DFT results

| compound | space group | case | experiment | method | remark | result |
|---|---|---|---|---|---|---|
| tetragonal zircon BiVO4 | I41/amd | - | volume = 14.63 Å³/atom (diffraction) | MS1 | - | atomic volume 15 Å3/atom |
| tetragonal Rb₂BaPtO₄ (rubidium barium platinum oxide) | I-4m2 | on the lattice of K2BaPtO4 | - | HSE | without LO-TO splitting | highest optical phonon frequency at Γ 777 cm-1 |
| rhombohedral SrNiSi₂ (strontium nickel silicide) | R-3m | - | - | r²SCAN+rVV10 | - | E_form -0.6 eV per atom |
| monoclinic MgCuGaSe₃ (magnesium copper gallium selenide) | Cm | - | - | r²SCAN+SOC | - | calculated minimum direct band gap 0.584 eV |